| compound | space group | system | lab value | method | remark | result |
|---|---|---|---|---|---|---|
| In3Al | P-6m2 | - | - | SevenNet-l3i5 (machine-learned potential) | - | formation energy 0.1 eV/atom |
| ZrTiO4 | I-4m2 | -3% biaxial strain in the (001) plane, other dimensions held | unstrained ZrTiO4 (alloy, Pbcn): band gap = 3.65 eV (diffuse reflectance at room temperature) | DFT (LDA) | - | calculated smallest direct gap 2.738 eV |
| ilmenite-type MgGeO3 | R-3 | at 6 GPa | MgGeO3 (ilmenite, R-3) at ambient pressure: a = 4.936, c = 13.76 Å, density = 4.97 g/cm³ | DFT (PBEsol) | - | lattice constant a 4.918 Å; lattice constant c 13.57 Å; density 5.081 g/cm³; mean distance to the nearest neighbour 1.885 Å; shortest distance from Ge to its first shell of neighbours 1.857 Å; longest distance from Ge to its first shell of neighbours 1.948 Å |
| Ga6AlN7 | C2/m | - | - | SevenNet-l3i5 (machine-learned potential) | - | volume 10 Å³/atom |
| AlB5N3P3 | Amm2 | at 6 GPa | - | GFN1-xTB (tight binding) | - | volume 11 Å³/atom |
| Pb2CdSeTe2 | P3m1 | at 3 GPa | - | PET-OMAD-S (machine-learned potential) | - | elastic constant C44 38.02 GPa; Poisson's ratio (Hill average) 0.323; longitudinal speed of sound in a polycrystal 3.313 km/s; transverse speed of sound in a polycrystal 1.693 km/s; elastic Debye temperature 186.4 K |
| ZrSnSe4 | - | sheet | - | DFT (PBE) | - | lowest optical phonon at the zone centre (negative if imaginary) 17.44 cm⁻¹ |
| Ni3Sn2Sb2 | Cm | - | - | DFT (r2SCAN) | doubtful: it includes the strain energy of another functional's geometry | formation energy -0.2 eV/atom |
| Rb2CoSe2O6 | C2/m | - | - | PBE+U | - | calculated gap between filled and empty bands at the mesh's k-points, which can be wider than the band gap (0 if under 0.1 eV) 3.12 eV |
| MgSn5O6 | Cm | +2.4% uniaxial strain along [010], other dimensions held | - | DFT (r2SCAN) | doubtful | electron effective mass 0.41 m_e |
| TaAs | P-6m2 | -3% biaxial strain in the (0001) plane | unstrained TaAs (non-centrosymmetric body-centred tetragonal, I41md): highest zone-centre phonon = 260.9 cm⁻¹ (single crystal, 300 K, polarized Raman scattering) | optB88-vdW | without LO-TO splitting | highest zone-center phonon 242 cm-1 |
| beta-Li2TiO3 | - | +1% biaxial strain in the (100) plane | - | DFT (PBEsol) | - | hole mass (harmonic mean over directions) 1.194 m_e |
| BaPb3Al2Ta2O12 | I4mm | - | - | DFT (r2SCAN) | - | density 9.163 g/cm³; mean distance to the nearest neighbour 2.096 Å; lattice constant a 5.606 Å; lattice constant c 15.76 Å; mean distance from the Ta site to its 6 nearest neighbours 1.985 Å |
| AgBiS2 | P3m1 | - | AgBiS2 (matildite, P-3m1): density = 6.9 g/cm³ (specific gravity of mineral) | rev-vdW-DF2 | - | density 5.686 g/cm³; mean distance to the nearest neighbour 2.558 Å; lattice constant a 4.619 Å; lattice constant c 6.022 Å; mean distance from the Ag site to its 3 nearest neighbours 2.663 Å |
| La2FeAlO6 | P4/mmm | - | - | CHGNet 0.3.0 (machine-learned potential) | - | volume 12 Å³/atom |
| cubic Laves phase ThOs2 | - | - | - | DFT (PBEsol) | - | bulk modulus 231 GPa |